At the PBEsol, at 300 K with vibrations level, LuNi2Al (space group Fm-3m) shows a PBEsol volume at 300 K including vibrational effects of 14.64 Å³ per atom.

At the PBEsol, at 300 K with vibrations level, PaAs (space group Fm-3m) shows a PBEsol volume at 300 K including vibrational effects of 23.55 Å³ per atom.

According to PBEsol, at 300 K with vibrations, B1 thorium monoantimonide has a PBEsol volume at 300 K including vibrational effects of 31.37 Å³ per atom. In experiments on it, the volume is 31.52 Å³/atom (diffraction).

According to PBEsol, at 300 K with vibrations, CeAlSi₂ (space group P-3m1) has a PBEsol volume at 300 K including vibrational effects of 19.92 Å³ per atom.